Computed values

| Compound | Symmetry | Method | Volume per atom [Å3/atom] | experiment |
|---|---|---|---|---|
| D023 zirconium trialuminide | - | PBEsol | 17.1 | volume = 17.26 Å³/atom (diffraction) |
| monoclinic BaC2 (barium dicarbide) | C2/c | PET-OMAD-S (machine-learned potential) | 22.7 | - |